| Compound | Space group | System | experiment | Theory | Atomic volume [Å³ per atom] |
|---|---|---|---|---|---|
| LuAg | Pm-3m | - | - | PBEsol | 21.6 |
| ordered Mg₀.₂₅Zn₀.₇₅O | Amm2 | -0.8% uniaxial strain along [010] | - | rigid-ion Morse (force field) | 11.7 |
| AuAgIn | P6₃/mmc | - | - | PBEsol | 18.4 |
| FeCl₂ (ferrous chloride) | Pnn2 | - | FeCl2 (R-3m): volume 21.91 Å³/atom (diffraction) | optB88-vdW | 20.2 |